We ran PET-OMAD-S (machine-learned potential) on CsLiSnS₂ (space group No. 12) and found that its Debye temperature Θ_D from the average sound velocity is 179.3 K.

We ran PET-OMat-S (machine-learned potential) on SrO₂ (space group No. 63) (remark: without LO-TO splitting) and found that its maximum zone-center phonon frequency (no LO-TO splitting) is 862 cm⁻¹. Experiment gives SrO2 (I4/mmm) a highest zone-centre phonon of 865 cm⁻¹ (powder, Raman).

We ran HSE06 hybrid DFT on Sr₃STe₂ (space group No. 164) and found that its computed bandgap energy is 2.45 eV.

When PbCd₂Te₃ (space group No. 9) is calculated with WC, the computed E_g^dir is 1.563 eV.

We ran PBEsol+DMFT on TiIrPt₂ (space group No. 123) and found that its largest lasting magnetic moment of any d shell in the paramagnetic regime is 0.024 Bohr magnetons, its max. d-shell μ_inst is 1.555 Bohr magnetons and its quasi-particle mass in units of the bare band mass is 1.013.

When CaPdAg₄ (space group No. 216) is calculated with DFT-LDA, the density of electronic states g(E) within roughly 0.2 eV on either side of the Fermi level is 0.244 states/eV per atom.

We ran M11 on Cs₂HfCl₄Br₂ (space group No. 12) (+3% biaxial strain in the (100) plane) and found that its computed bandgap energy is 10.19 eV.

We ran r2SCAN meta-GGA on ordered Mg₀.₄Cd₀.₄Hg₀.₂Te (space group No. 160) (-3.6% biaxial strain in the (0001) plane) and found that its average volume per atom is 33.2 Å³ per atom.

When Ca₂RuZn₆ (space group No. 164) is calculated with r2SCAN meta-GGA, the density of electronic states g(E) within roughly 0.2 eV on either side of the Fermi level is 0.379 states/eV per atom.

We ran MACE-MPA-0 (machine-learned potential) on VInAsF₆ (space group No. 143) (on the lattice of VInSbF6) (remark: without LO-TO splitting) and found that its maximum zone-center phonon frequency (no LO-TO splitting) is 457 cm⁻¹.

When PdAu (space group R-3m) is calculated with SevenNet-l3i5 (machine-learned potential), the max. Γ phonon freq. (computed cell) is 160.4 cm⁻¹.

When Cr₃N₂ (space group No. 166) is calculated with HSE06 hybrid DFT (remark: doubtful), the enthalpy of formation is -0.25 eV/atom.

When ordered YTe₀.₅S₀.₅ (space group No. 194) is calculated with LAK, the enthalpy of formation is -1.80 eV/atom.

We ran HISS on Ru7Co (space group Fm-3m) and found that its density of electronic states g(E) within roughly 0.2 eV on either side of the Fermi level is 0.745 states/eV per atom.

When Al₅N₂P₃ (space group No. 44) is calculated with HISS, the computed bandgap energy is 1.04 eV.

When Y4AsS3 (space group I4/mmm) (on the lattice of Y4SbS3) is calculated with r2SCAN+SOC, the density of electronic states g(E) within roughly 0.2 eV on either side of the Fermi level is 0.422 states/eV per atom.

When BaY₂Se₃ (space group No. 164) is calculated with DFT (PBEsol), the enthalpy of formation is -1.93 eV/atom.

We ran r2SCAN meta-GGA on ordered Mg₀.₅Hg₀.₅SnAs₀.₅P₁.₅ (space group No. 1) and found that its average volume per atom is 25.9 Å³ per atom.

We ran vdW-DF2 on Pb₂MnTeO₆ (space group No. 225) (remark: not the ground state) and found that its maximum local spin moment is 2.761 Bohr magnetons.

When Zr₆GaSi (space group No. 187) is calculated with vdW-DF-cx, the computed bandgap energy is 0.00 eV.

When Cu₃VS₃Se (space group No. 160) (+1.5% uniaxial strain along [11-20]) is calculated with B3LYP, the computed bandgap energy is 2.23 eV.

When Mg2HfTiO6 (space group R3) (-1.5% uniaxial strain along [0001]) is calculated with r2SCAN meta-GGA, the average transverse strain is 0.353 %.

When D022 TaPt₃ (space group No. 139) is calculated with r2SCAN meta-GGA, the enthalpy of formation is -0.76 eV/atom.

We ran AM05+U on AcCuSO₆ (space group No. 149) and found that its computed bandgap energy is 0.72 eV.